(001) indium monotelluride surface (Fm-3m), 9.4 Å thick film by r2SCAN+SOC -> theoretical bandgap 0.0 eV; vs lab value: bulk InTe (tetragonal TlSe-type, I4/mcm): band gap 0.4 eV (77 K, scanning tunnelling spectroscopy)
HfZr2TiO8 (I-4), neutral Zr vacancy (8-fold site), 24-atom cell by PBEsol (remark: doubtful: the run may have ended in a false, metastable or unconverged electronic or spin state) -> total magnetization of the cell 0.001 Bohr magnetons, maximum site-projected spin moment 0.001 Bohr magnetons
ordered Hf₀.₅Zr₀.₅S₁.₅Se₀.₅ (P3m1), neutral Vac_S defect (site 1 of 3), 24-atom supercell by PBE -> theoretical energy gap between occupied and unoccupied states 0.000 eV
InAl₂Sb₃ (P3m1), neutral In_Sb defect (next to 3 Al and 1 In), supercell size: 24 atoms, reference: pure elements by PBEsol (remark: doubtful) -> formation enthalpy 1.7 eV
alpha-germanium selenide by rev-vdW-DF2 -> unit-cell parameter a 11.12 Å, b 3.902 Å, unit-cell parameter c 4.361 Å, theoretical density 5.323 g/cm^3, ⟨dNN⟩ 2.577 Å, mean interlayer d-spacing 5.559 Å; vs lab value: a = 10.842, b = 3.839, c = 4.395 Å (295 K, powder XRD, on the paper's own axes), density 5.6 g/cm³
(001) zinc tungstate surface (P2/c), 7.5 Å thick film by HSE06@PBE -> theoretical minimum direct band gap 4.751 eV
(001) B19 MoPt surface, 14.7 Å thick film by PBEsol -> ⟨dNN⟩ 2.700 Å, vertical distance between the film's topmost and bottommost nuclei 12.84 Å, minimum nearest-neighbour distance 2.675 Å
Sb2Se3 (Pnma), sheet, 1 layer by LDA -> VBM depth below vacuum 5.4 eV; vs lab value: Sb2Se3 (orthorhombic, Pbnm setting, Pnma): ionisation energy 5.13 eV ((100) face, XPS valence band edge and secondary electron cut-off)
ordered Cd₀.₅Hg₀.₅Te (Cm), neutral Vac_Te defect (site 5 of 6), 36-atom supercell by PBEsol -> theoretical maximum bandgap in the neighbourhood of the Fermi energy 0.336 eV, theoretical energy gap between occupied and unoccupied states 0.336 eV
B3SbAs2 (Imm2), (010) surface, 10.5 Å film by PBEsol (remark: doubtful) -> vacuum work function 4.8 eV
(11-20) Rb₂LiFeF₆ surface (P-3m1), 6.1 Å thick film by PBE -> VBM depth below vacuum 5.8 eV
(110) zircon-type scandium phosphate surface (I4₁/amd), 9.3 Å thick film by RPBE -> VBM depth below vacuum 7.6 eV
TaWMoP₃ (P3m1), neutral W_Ta defect, supercell size: 24 atoms, reference: pure elements by PET-OMat-S (machine-learned potential) -> formation enthalpy 1.0 eV
PdCu₄Al₄Sn (Cm), neutral Snᵢ defect, supercell size: 30 atoms, reference: pure elements by PBEsol -> formation enthalpy 2.8 eV
L12 YPt₃ (Pm-3m), Co_Pt defect, substitution level 1/24 by PBEsol (remark: doubtful) -> mean density of states in a window of roughly ±0.4 eV centred on EF 0.702 states/eV per atom
beta-germanium nitride by B3LYP -> theoretical bandgap 4.0 eV